r²SCAN gives hexagonal RbNiBr3 (P63/mmc, no. 194) (remark: not the ground state) a V/N of 29.4 Å3/atom. Experiment gives it a volume of 28.40 Å³/atom (diffraction).
r²SCAN gives Se substituting for Te (4-fold site) in Hf3PTe3 (P21/m) (1 in 12) a lattice parameter along the a axis of 8.017 angstrom, a lattice constant b of 3.904 angstrom, a c-axis length of 11.04 angstrom, a mean distance between the dopant and its 4 nearest neighbours of 2.808 angstrom and a change in cell volume per atom of -1.106 %.
r2SCAN+D3(BJ) predicts that monoclinic InGa5TeSe2S3 (Cm, no. 8) has a formation energy of -0.66 eV atom⁻¹.
HSE gives rhombohedral Rh3Ga2S2 (R-3m, no. 166) a formation energy of -0.67 eV atom⁻¹.
HSE gives tetragonal AuInSn (P42/mmc, no. 131) a DOS near EF (about ±0.4 eV) of 0.292 states/eV per atom, a Voigt–Reuss–Hill shear modulus of 18.19 GPa, a polycrystalline Young's modulus (Hill) of 50.19 GPa, an elastic constant C11 of 92.37 GPa, an elastic constant C12 of 63.39 GPa and an elastic constant C13 of 54.82 GPa.
GGA-PBEsol gives the point defect V_Zn^0 (next to 8 Hf, 2 Mn and 4 Zn) in orthorhombic Hf6MnZn5 (Immm, no. 71) (supercell of 24 atoms) a DOS near EF (about ±0.4 eV) of 0.637 states/eV per atom.
r²SCAN predicts that a (010)-oriented surface of orthorhombic Pt5Pd4 (Immm, no. 71) (t_film = 4.1 Å) has a work function φ of 5.07 eV.
rVV10 predicts that the point defect N_i^0 in orthorhombic Ir3B2 (Fdd2, no. 43) (supercell of 30 atoms) has a DOS near EF (about ±0.4 eV) of 0.497 states/eV per atom.
GGA-PBEsol gives a (110)-oriented surface of orthorhombic ZrSnS4 (Imma, no. 74) (t_film = 5.1 Å) a calculated band gap of 1.16 eV.
LDA gives a two-dimensional crystal of In2Ga4Te3S3 (remark: doubtful) an IP of 5.78 eV.
optPBE-vdW predicts that a (11-20)-oriented surface of rhombohedral SrNiCuSi (R3m, no. 160) (t_film = 6.1 Å) (remark: doubtful: it includes the strain energy of another functional's geometry) has a surface energy of 1.14 J/m².
HSE predicts that the point defect V_Br^0 (next to 1 Ca and 2 Pb) in a sheet of CaPb2Br6 (supercell of 27 atoms) (remark: doubtful) has an IP of 5.23 eV.